Computed values

formula  space group  system  measured  functional  remark  result
ordered Ba0.5Sr0.5TiO3  P4mm, no. 99  -  Ba0.5Sr0.5TiO3 (alloy, Pm-3m): optical gap = 3.2 eV (film, spin-coated at 8000 rpm on Si(100), annealed 850 C, reflectance Tauc plot)  GGA-PBE  -  calculated maximum gap around the Fermi energy 1.842 eV; calculated highest occupied to lowest unoccupied eigenvalue gap 1.842 eV
Sc2ZrAs2Se2  Pmmm, no. 47  subjected to +4.5% equibiaxial strain parallel to (010), a {001} plane of the underlying tetragonal lattice  -  GGA-PBEsol  -  DOS near E_F (about ±0.4 eV) 0.415 states/eV per atom
ordered Hf0.5Ti0.5N  P4/mmm, no. 123  Zr_Ti, dopant: Zr, 25%  -  r²SCAN  -  DOS near E_F (about ±0.4 eV) 0.390 states/eV per atom
ZrTiCS  R3m  -  -  GGA-PBE  -  calculated bandgap energy 0.0 eV
Al5BN6  R3, no. 146  Ge_B, 1 out of 4  -  r²SCAN  -  calculated maximum gap around the Fermi energy 2.922 eV; calculated highest occupied to lowest unoccupied eigenvalue gap 0.806 eV
AgAlTe2  R3m, no. 160  Pb_Al, 1 out of 7  -  GGA-PBE  -  a-axis lattice constant 4.553 angstrom; c 21.91 angstrom; average of the 4 shortest interatomic distances from the doping site 3.156 angstrom; volumetric strain based on volume per atom 2.146 %
Al2S3  Cc  neutral S vacancy (site 1 of 3), 30-atom cell  -  r²SCAN  -  mean radial displacement of the defect's first coordination shell (positive outward) 0.070 angstrom; maximum host-atom displacement 1.099 angstrom
dolomite (CaMgC2O6)  -  -  -  LDA  -  calculated maximum gap around the Fermi energy 4.920 eV; calculated highest occupied to lowest unoccupied eigenvalue gap 4.920 eV
1T-TiSSe  P3m1  sheet, 1 layer  -  rVV10  -  cleavage energy 0.4 J m-2
γ-Y2Si2O7  P21/c  (010) surface, 5.4 Å film  -  rev-vdW-DF2  -  VBM depth below vacuum 6.5 eV
Li16Nb2N8O  R-3  -  -  HSE  -  calculated maximum gap around the Fermi energy 4.499 eV; calculated highest occupied to lowest unoccupied eigenvalue gap 4.499 eV
tetragonal rutile SnO2 (001)  -  thickness t = 8.0 Å  SnO2 (P42/mnm): electron affinity = 4.9 eV  revPBE+D3(BJ)  -  conduction band minimum below the vacuum level 6.2 eV
SbAs3N4  -  2D sheet  -  HSE  -  calculated bandgap energy 2.6 eV
Janus SnSSe  P3m1, no. 156  2D sheet, 5 ML  -  PBE+D3(BJ)  -  cleavage energy 0.4 J m-2
Ti  -  slab model of the (0001) surface, t ≈ 12 Å, outermost Ti atoms replaced with Ta  -  GGA-PBE  -  workfunction 3.4 eV
VGe2  P6222  (0001) surface, 8.8 Å film  -  GGA-PBEsol  -  DOS near E_F (about ±0.2 eV) 0.801 states/eV per atom; spin polarisation near the Fermi level 1.24 %; highest spin moment of any atom 1.205 μB
cubic Laves phase CaAl2  -  neutral V_Ca, calculated in a cell of 24 atoms  -  LDA  -  DOS near E_F (about ±0.4 eV) 0.532 states/eV per atom
ZrV2  I41/amd, no. 141  with +2.4% equibiaxial strain applied parallel to (001)  -  LDA (VWN)  -  DOS near E_F (about ±0.4 eV) 1.779 states/eV per atom
WMn2B4  Immm  (010) surface, 7.7 Å film  -  GGA-PBE  -  surface energy γ 3.2 J m-2
Ta3Ga2 (100)  P4/mbm, no. 127  thickness t = 10.3 Å  -  GGA-PBEsol  -  workfunction 4.5 eV
GeSe2  -  2D sheet  -  GGA-PBEsol  -  VBM depth below vacuum 4.9 eV
FeS (001)  Pnma, no. 62  thickness t = 11.1 Å  -  r²SCAN  doubtful  workfunction 5.3 eV
CaLaAlO4 (100)  I4mm, no. 107  thickness t = 3.7 Å  -  r²SCAN  -  conduction band minimum below the vacuum level 1.2 eV
Mn2NiZn (110)  P4/mmm, no. 123  thickness t = 8.2 Å  -  GGA-PBE  -  net magnetic moment μ 2.0 μ_B/atom
chalcopyrite CuInSe2 (110)  -  thickness t = 6.2 Å  CuInSe2 (I-42d): electron affinity = 4.58 eV  GGA-PBE  -  conduction band minimum below the vacuum level 4.3 eV
TaVO5 (100)  Pmn21, no. 31  thickness t = 7.5 Å  -  GGA-PBE  -  surface energy γ 0.4 J m-2
wurtzite ZnO  P63mc  -  band gap = 3.2 eV (300 K)  PBE0@PBE  -  calculated minimum direct energy gap 3.196 eV
IrMoO5  Amm2, no. 38  -  -  GGA-PBEsol  -  DOS near E_F (about ±0.2 eV) 0.261 states/eV per atom
HfMoN2  P-6m2, no. 187  -  -  PW91  -  DOS near E_F (about ±0.4 eV) 0.547 states/eV per atom
zinc-blende ZnS  -  -  shear modulus = 31.5 GPa (295 K, Voigt-Reuss-Hill average of measured elastic constants), Young's modulus = 75 GPa (zincblende), C11 = 98.1 GPa (zinc blende), C12 = 65.3 GPa (single crystal, 300 K), C44 = 44.83 GPa (zinc blende), Poisson's ratio = 0.29 (sphalerite, CVD material)  GGA-PBE  -  VRH shear modulus G 33.26 GPa; VRH Young's modulus 86.16 GPa; elastic stiffness coefficient c11 97.37 GPa; elastic stiffness coefficient c12 56.46 GPa; elastic stiffness coefficient c44 46.08 GPa; ν (Hill average) 0.295
CoFe (100)  Cmmm, no. 65  thickness t = 6.9 Å  -  GGA-PBE  -  DOS near E_F (about ±0.2 eV) 0.979 states/eV per atom; spin polarisation near the Fermi level -80.86 %; highest spin moment of any atom 3.043 μB
Hf2Nb4B3C2  C2  -  -  PET-OMat-S (machine-learned potential)  -  ΔH_f -0.6 eV/atom